DFT results

PBEsol gives orthorhombic Cr3CN (space group #63) an elastic Debye temperature of 737.1 K.

PBEsol predicts that orthorhombic SnNi2Sb (space group #59) has an elastic Debye temperature of 335.0 K.

r2SCAN gives orthorhombic AlAu3Sr2 (space group #25) an elastic Debye temperature of 162.2 K.

HSE06 predicts that rhombohedral Ca3Ba3As4P2 (space group #155) has an elastic Debye temperature of 269.5 K.

MACE-MPA-0 (machine-learned potential) predicts that monoclinic Ge8Sn4SeSTe10 (space group #8) has an elastic Debye temperature of 159.5 K.

PBEsol predicts that orthorhombic ordered Hf0.6Ti0.4C (space group #71) has an elastic Debye temperature of 624.7 K.

PET-OMat-S (machine-learned potential) predicts that orthorhombic AlHf3C (space group #63) has an elastic Debye temperature of 352.9 K.

PBEsol gives monoclinic Mg6SSe5 (space group #12) an elastic Debye temperature of 412.3 K.

PBEsol gives monoclinic Zn4PdPt (space group #12) an elastic Debye temperature of 291.7 K.

r2SCAN predicts that monoclinic CuV5 (space group #10) has an elastic Debye temperature of 403.8 K.

PBEsol gives orthorhombic AuPd4 (space group #71) an elastic Debye temperature of 253.0 K.

r2SCAN predicts that FeGe (space group Pm-3m) has an elastic Debye temperature of 345.6 K. Experimentally, FeGe (cubic B20, P213) has a Debye temperature of 390 K (single crystal, calorimetric, low-temperature specific heat).